DFT results

[DFT (r2SCAN)] Ni2GeSi (Pmc21), (010) surface, 17.2 Å film: work function Φ = 4.38 eV
[CHGNet 0.3.0 (machine-learned potential)] CaCo2As2 (I4/mmm): volume per atom = 16.5 A^3/atom
[HSE06@PBE] Bi2Te2Se (R-3m), 2D slab, 1 layer: calculated band gap = 1.38 eV [experiment: Bi2Te2Se (R-3m): band gap = 0.3 eV (n-type)]
[DFT (PBEsol)] Pb2ZrTiO6 (P4/mmm): shear modulus (VRH average) = 89.49 GPa, polycrystalline Young's modulus (Hill) = 230.1 GPa, elastic stiffness constant C11 = 298.1 GPa, elastic stiffness constant C12 = 136.7 GPa, elastic stiffness constant C13 = 106.0 GPa, elastic stiffness constant C33 = 317.1 GPa [experiment: PbZr0.5Ti0.5O3 (alloy): shear modulus = 30 GPa (ceramic, sample possibly porous)]
[PBE+rVV10L] RuCuAl4(100) (P4/nmm), 8.3 Å film: electronic density of states near the Fermi level (within about 0.2 eV) = 0.402 states/eV per atom
[rev-vdW-DF2] ZrSnS4 (P2/m), 2D slab, 2 layers: valence band maximum below the vacuum level = 6.71 eV
[DFT (PBE)] Cd4Te3Se (P-43m) (remark: doubtful: it includes the strain energy of another functional's geometry): CdTe–CdSe mixing energy (F-43m endmembers as reference) = 10.13 meV per atom
[DFT (PBE)] TaWMoP3(010) (Amm2), 9.7 Å film: electronic density of states near the Fermi level (within about 0.2 eV) = 0.658 states/eV per atom
[DFT (PBE)] SrCu2Ge2 (I4/mmm): electronic density of states near the Fermi level (within about 0.4 eV) = 0.333 states/eV per atom
[DFT (PBEsol)] MnFeNi2(100) (I-4m2), 7.0 Å film (remark: not the ground state): surface energy = 2.61 J m⁻²
[MACE-MPA-0 (machine-learned potential)] ordered Zr0.5Hf0.5O2(100) (I-4m2), 4.0 Å film: surface energy = 0.79 J m⁻²
[MACE-MPA-0+D3(BJ) (machine-learned potential)] SnHf2TiO8 (P3m1): highest Γ-point phonon frequency of the simulation cell = 920.5 cm^-1
[DFT (PBEsol)] hexagonal CdTe(11-20), 11.7 Å film: valence band maximum below the vacuum level = 5.34 eV [experiment: CdTe (F-43m): ionisation energy = 5.7 eV]
[PET-MAD-S 1.6 (machine-learned potential)] Mg3Sc (Pm-3m): volume per atom = 23.2 A^3/atom
[PBE+D3(BJ)] ordered GaTe0.25Se0.75 (Cm): ΔEf = -0.49 eV/atom
[HSE06@PBE] ordered Ga0.25Al0.75N (P-43m), neutral aluminum vacancy, 32-atom cell: calculated largest Eg near the Fermi energy = 2.485 eV, calculated energy gap between occupied and unoccupied states = 1.118 eV, net μ_spin per cell = 3 μ_B, largest local magnetic moment (spin contribution) = 0.225 μ_B [experiment: Ga0.25Al0.75N (alloy, wurtzite, P63mc): band gap = 5.25 eV (film, 300 K, deep-UV photoluminescence)]
[HSE06@PBE] ordered Cd0.5Hg0.5Br2 (C2/m): calculated band gap = 2.85 eV
[SCAN] W2MoSi6(001) (C222), 13.2 Å film (remark: doubtful: it includes the strain energy of another functional's geometry): surface energy = 2.22 J m⁻²
[DFT (r2SCAN)] In3P2As (P3m1), (11-20) surface, 6.3 Å film: electron affinity χ = 4.46 eV
[DFT (PBEsol)] ordered Ta0.5Nb0.5P (C2): volume per atom = 15.5 A^3/atom
[PBE+D3(BJ)] CuSnO2 (P4mm), 2D slab, 3 layers: mean nearest-neighbour distance = 2.030 Å, thickness d from the bottommost to the topmost atom = 9.953 Å, mean layer spacing = 4.213 Å
[DFT (PBEsol)] MgYAg (P-62m): volume per atom = 22.7 A^3/atom [experiment: volume = 23.37 Å³/atom (diffraction)]
[DFT (PBE)] alpha-Ti3AlC2, nitrogen atom occupying a carbon lattice site, 1 in 16: substitution energy E_sub = -1.98 eV
[PBE+D3(BJ)] TaW2MoS8 (P1) (remark: doubtful): electronic density of states near the Fermi level (within about 0.4 eV) = 0.242 states/eV per atom